DFT results

1. monoclinic HgMgO₃Zn in P2/m, no. 10, under uniaxial strain of +1% in the [001] direction: DFT (PBEsol) (remark: without LO-TO splitting) highest phonon wavenumber at q = 0 (without LO–TO splitting) 671 cm-1
2. tetragonal B₄Ga₃P₇ in I-4m2, no. 119: MACE-MPA-0 (machine-learned potential) (remark: without LO-TO splitting) highest phonon wavenumber at q = 0 (without LO–TO splitting) 512 cm-1
3. tetragonal CaIrSn in P4/nmm, no. 129, 6 GPa: DFT (PBEsol) (remark: without LO-TO splitting) highest phonon wavenumber at q = 0 (without LO–TO splitting) 234 cm-1
4. L12 NiPt₃: DFT (PBEsol) (remark: without LO-TO splitting) highest phonon wavenumber at q = 0 (without LO–TO splitting) 213 cm-1
5. cubic IrNbSi in F-43m, no. 216: PET-MAD-S 1.6 (machine-learned potential) (remark: without LO-TO splitting) highest phonon wavenumber at q = 0 (without LO–TO splitting) 298 cm-1
6. tetragonal Au₂PtZn₃ in P4/mmm, no. 123, constrained to the NiAu₂Zn₃ lattice: DFT (PBEsol) (remark: without LO-TO splitting) highest phonon wavenumber at q = 0 (without LO–TO splitting) 210 cm-1
7. rhombohedral NOSc₂ in R-3m, no. 166: HSE06 hybrid DFT (remark: without LO-TO splitting) highest phonon wavenumber at q = 0 (without LO–TO splitting) 545 cm-1
8. hexagonal O₂Si in P6₃22, no. 182, under uniaxial strain of +2.4% in the [0001] direction: HSE06 hybrid DFT (remark: without LO-TO splitting) highest phonon wavenumber at q = 0 (without LO–TO splitting) 1214 cm-1 [observed: unstrained O2Si (rutile (stishovite), P42/mnm): highest zone-centre phonon = 967 cm⁻¹ (Raman scattering)]